Calculated properties

MgTaO3 (Pm-3m) / vdW-DF / bulk modulus: 184 GPa
GeSn8C (Imm2) / GGA-PBE / calculated band gap: 0.00 eV
CaSnO2S (P4/mmm) / revPBE (remark: doubtful) / density of states within about 0.2 eV of the Fermi level: 0.051 states/eV per atom
PbSnO3 (P4mm) / GGA-PBE / energy of formation: -1.37 eV per atom
In2Ga3As3Sb2 (R3m) / PET-OMat-S (machine-learned potential) / volume: 28.7 Å³ per atom
SnSiO4 (Cmmm) / rigid-ion Morse (force field) (remark: without LO-TO splitting) / top optical phonon: 939 cm⁻¹
Fe3GaC (Pm-3m) / PBE+D2 / net moment: 0.64 μB per atom
Li2MnO2 (P-3m1) / rigid-ion Morse (force field) / lowest optical phonon at the zone centre (negative if imaginary): 213.5 cm⁻¹
Ga3P2N (Cc) / GGA-PBE / volume: 17.3 Å³ per atom
BaSrTi2O6 (Pm), +1.5% uniaxial strain along [100] / revTPSS (remark: doubtful) / hole mass (harmonic mean over directions): 1.196 m_e
Pb (Im-3m) / GGA-PBE / volume: 31.8 Å³ per atom [expt.: Pb (Fm-3m): volume 30.33 Å³/atom (diffraction)]
CsVBr3 (P6_3/mmc), +3% (0001) biaxial strain / GGA-PBEsol / strain normal to the (0001) plane: -0.792 %
Ga3PAsSb (P3m1) / LDA / volume: 23.4 Å³ per atom
InAlS3 (P6_3/mmc), +1% [11-20] uniaxial strain / GGA-PBEsol / volume: 20.5 Å³ per atom
TaSbO5 (I4mm), at a pressure of 20 GPa / GGA-PBEsol / lattice constant a: 5.277 Å / lattice constant c: 7.849 Å / density: 5.814 g/cm³ / mean distance to the nearest neighbour: 1.833 Å / shortest distance from Ta to its first shell of neighbours: 1.756 Å / longest distance from Ta to its first shell of neighbours: 1.881 Å
SnGeO4 (Cmmm) / GW (G0W0@PBE) / calculated band gap: 2.09 eV
Rb2LiFeF6 (P-3m1) / PBE+U / calculated band gap: 3.57 eV
Ge2Al2Te5 (P-3m1), +1.2% (0001) biaxial strain / rev-vdW-DF2 (remark: doubtful) / density of states within about 0.2 eV of the Fermi level: 0.106 states/eV per atom
InAuSb2 (P-4m2) / GGA-PBE (remark: doubtful: it includes the strain energy of another functional's geometry) / energy of formation: 0.05 eV per atom
TaVO5 (P2/m) / r²SCAN / lattice constant a: 3.824 Å / lattice constant b: 3.683 Å / lattice constant c: 12.60 Å / density: 5.870 g/cm³ / mean distance to the nearest neighbour: 1.832 Å / β of the conventional cell: 95.97 °
B2 PdIn, at a pressure of 6 GPa / r²SCAN / volume: 16.8 Å³ per atom
Sn2HfTiO6 (Amm2), +2.4% [001] uniaxial strain / GGA-PBEsol / mean electron mass: 0.99 electron masses
Ag (Fm-3m) / LDA / mean Fermi velocity: 14.65 10⁵ m/s / shear modulus (Hill average): 37.90 GPa / Young's modulus (Hill average): 103.8 GPa / elastic constant C11: 155.9 GPa / elastic constant C12: 120.5 GPa / elastic constant C44: 62.76 GPa [expt.: shear modulus 28 GPa (single crystal), Young's modulus 82.7 GPa (isotropic), C11 124 GPa (fcc, 298 K), C12 93.4 GPa (A1, single crystal, 298 K, adiabatic), C44 45.5 GPa (fcc, single crystal)]
NiGa2Se4 (I-42m), +0.5% (001) biaxial strain / GGA-PBE / volume: 24.5 Å³ per atom
LuYO3 (P3m1) / GGA-PBE / energy of formation: -3.58 eV per atom
Cr2F5 (C2/c), spins ferromagnetic / vdW-DF2 / largest spin moment on one atom: 3.671 μB [expt.: Cr2F5 (C2/c): ordered moment 3.59 μB (for Cr, 2 K, neutron powder diffraction)]
W3MoS8 (P-6m2) / rev-vdW-DF2 / volume: 18.0 Å³ per atom
Pt3TeSe5 (P3m1) / rev-vdW-DF2 / density of states within about 0.2 eV of the Fermi level: 0.362 states/eV per atom
CdZnPt2F12 (P-1), -4.5% biaxial strain in the (001) plane, other dimensions held / PBE+rVV10L (remark: doubtful) / hole mass (harmonic mean over directions): 3.201 m_e
2H-InAs, (0001) biaxial strain, ε∥ = +3%, ε⊥ = 0 / LDA / energy relative to the unstrained cell: 20.00 meV/atom / mean in-plane stress, positive in tension: 3.725 GPa
SnGeTe2 (R3m), +1% (0001) biaxial strain / GGA-PBEsol / volume: 28.9 Å³ per atom
Cu6MnO8 (R-3m) / GGA-PBEsol / calculated band gap: 0.00 eV